Simulation summary

RuSeTe (P21/c), (100) surface, 12.3 Å film | HISS+SOC | calculated energy band gap 1.87 eV
Rh2CoSe6, (100) film, about 9 Å thick (on the ordered crystal's own axes) | PBEsol+DMFT | calculated energy band gap 0.00 eV
(10-10)-oriented intermetallic AuCu$_{2}$Sn$_{3}$ surface (P-3m1), 10.9 Å thick | HSE12s | calculated energy band gap 0.00 eV
MgMn2F6 (R-3), (0001) surface, 10.1 Å film | HSE06 | calculated energy band gap 5.17 eV
manganese copper germanide (Mn$_{3}$Cu$_{4}$Ge$_{2}$), slab model of the (10-10) surface, approximately 12 Å thick, indexed in the ordered unit cell, with Pd on the outermost Cu sites | PBEsol | calculated energy band gap 0.00 eV
(10-10)-oriented intermetallic LaIr surface (P6$_{3}$/mmc), 7.7 Å thick | HSE06 | calculated energy band gap 0.00 eV
hafnium titanium nitride (HfTi$_{4}$N$_{4}$) (I4/m) | HSE06 | calculated energy band gap 0.00 eV
barium scandium oxide (Ba$_{2}$ScO$_{4}$) (I4/mmm), (100) surface, 4.1 Å thick | PBEsol | calculated energy band gap 0.00 eV
barium thorium antimonide (BaThSb$_{2}$) (R-3m), (11-20) surface, 11.5 Å thick | HSE06 | calculated energy band gap 0.36 eV
intermetallic Sc$_{2}$Co$_{2}$RhSn$_{2}$ (Cm) | PBEsol | calculated energy band gap 0.00 eV
(100)-oriented copper(II) tantalate surface (Imm2), 5.7 Å thick | HSE06 | calculated energy band gap 2.84 eV [measured: bulk CuTa2O6 (phase not stated): band gap = 2.4 eV (approximate)]
(110)-oriented Ga$_{2}$GeTe surface (I-42d), 8.4 Å thick | HSE06 | calculated energy band gap 1.17 eV
SnBa$_{2}$TeS$_{6}$ (Pmn2$_{1}$) | mBEEF | calculated energy band gap 0.96 eV
Janus SnSSe (P3m1), sheet, 1 layer | r²SCAN+D3(BJ) | calculated energy band gap 1.32 eV [measured: SnSSe (alloy, P-3m1): band gap = 1.59 eV (nanostructure, diffuse reflectance)]
intermetallic FeCo$_{4}$, slab model of the (0001) surface, ≈8-Å-thick layer, film plane {111} in the underlying cubic frame, outermost Co exchanged for Pt | WC | calculated energy band gap 0.00 eV
calcium zinc cadmium silicide (Ca$_{4}$ZnCdSi$_{2}$) (P4/mmm) | PBEsol | calculated energy band gap 0.00 eV